DFT results

Crystal; Space group; Case; Functional; Remark; V/N [Å^3/atom]; experimental value
W4Rh; I4/m; -; optB88-vdW; -; 15.9; -
VPd2Ni2; C2/m; -; PBEsol; -; 12.5; -
TiNb2Mo3; Cmmm; -; r²SCAN; -; 16.4; -
Cu2CoIrS4; Pm; -; HSE06; doubtful; 17.4; -
NbAl4; R-3m; -; MACE-MPA-0 (machine-learned potential); -; 17.0; -
Ga3AlP2As2; Fmm2; -; HSE06; -; 21.6; -
RbK3Cu4O4; Imm2; -; MACE-MPA-0 (machine-learned potential); -; 22.7; -
BaCu3O4; Cmmm; -; BEEF-vdW; -; 15.8; volume 14.80 Å³/atom (diffraction)
RhAuNi2Ge2; P4mm; -; r²SCAN; -; 13.7; -
SrRhGa; P4/nmm; ε_biax = +0.75% in the (001) plane; PBEsol; -; 23.4; -
NaZnAs; P-6m2; -; r²SCAN; -; 22.6; -
Y3AgAuIn; I4/mmm; -; PBEsol; -; 23.6; -
Mo6B3C; Amm2; ε_biax = -1% in the (001) plane; SevenNet-0 (machine-learned potential); -; 11.5; -
B2 NiAl; Pm-3m; +1% uniaxial strain parallel to [110]; PBEsol; -; 11.8; unstrained NiAl (Pm-3m): volume 11.96 Å³/atom (diffraction)
LaSi4Ge; Cm; -; PBEsol; -; 18.5; -
N; C2/c; at 8 GPa; rVV10; -; 12.6; -